Q: What does LDA give for α-zirconium (No. 194)?
A: The N(E) within ~0.2 eV of E$_F$ is 1.057 states/eV per atom.

Q: What does LDA give for silver gallium oxide (No. 123)?
A: The N(E) within ~0.2 eV of E$_F$ is 0.228 states/eV per atom and the Fermi-surface average of v$_F$ is 2.013 10⁵ m/s.

Q: What does PBE give for Co$_2$Pt$_2$SiGe (No. 156)?
A: The N(E) within ~0.2 eV of E$_F$ is 0.660 states/eV per atom, the spin polarization P close to the Fermi level is -36.20 % and the largest local magnetic moment (spin contribution) is 0.806 Bohr magnetons.

Q: What does PBE give for NiBi$_2$ (No. 12) (-2.4% (001) biaxial strain, out-of-plane dimension fixed)?
A: The N(E) within ~0.2 eV of E$_F$ is 0.454 states/eV per atom, the E$_{strain}$ is 10.42 meV atom⁻¹ and the mean in-plane normal stress in the tension-positive convention is -2.992 GPa.

Q: What does PBE give for ReFeAs (No. 189) (P = 10 GPa)?
A: The N(E) within ~0.2 eV of E$_F$ is 0.679 states/eV per atom, the spin polarization P close to the Fermi level is 25.30 % and the largest local magnetic moment (spin contribution) is 0.320 Bohr magnetons.

When TiAu (orthorhombic Pmma) is measured, the ordered moment is 0.15 μB (for Ti, neutron diffraction).
Task: estimate the PBEsol result for B2 TiAu (No. 221).
Answer: N(E) within ~0.2 eV of E$_F$ 1.368 states/eV per atom, Fermi-surface average of v$_F$ 2.699 10⁵ m/s, spin polarization P close to the Fermi level 24.35 % and largest local magnetic moment (spin contribution) 0.470 Bohr magnetons

Task: estimate the vdW-DF-C09 result for NiInCu (No. 107) (P = 3 GPa).
Answer: N(E) within ~0.2 eV of E$_F$ 0.483 states/eV per atom and Fermi-surface average of v$_F$ 6.805 10⁵ m/s

Task: estimate the vdW-DF-cx result for tetragonal SnRuSr₂O₆ (P4/mmm, no. 123).
Answer: N(E) within ~0.2 eV of E$_F$ 0.455 states/eV per atom and largest local magnetic moment (spin contribution) 0.000 Bohr magnetons

Q: What does PBE give for MoFeAl$_6$ (No. 12) (+2.4% (100) biaxial strain)?
A: The N(E) within ~0.2 eV of E$_F$ is 0.518 states/eV per atom.

Task: estimate the LAK result for CoPt$_2$NiGe$_4$ (No. 6) (ε = +1.6% along [100], all other strain components zero).
Answer: N(E) within ~0.2 eV of E$_F$ 0.338 states/eV per atom

Q: What does rev-vdW-DF2 give for 1T-TiSSe (No. 156)?
A: The N(E) within ~0.2 eV of E$_F$ is 0.231 states/eV per atom, the Fermi-surface average of v$_F$ is 3.495 10⁵ m/s, the G$_{Hill}$ is 26.82 GPa, the polycrystalline Young's modulus (Hill) is 65.24 GPa, the elastic stiffness constant C$_{11}$ is 121.0 GPa and the elastic stiffness constant C$_{12}$ is 26.34 GPa.

Q: What does LDA give for NiCoB$_2$ (No. 31)?
A: The N(E) within ~0.2 eV of E$_F$ is 0.458 states/eV per atom.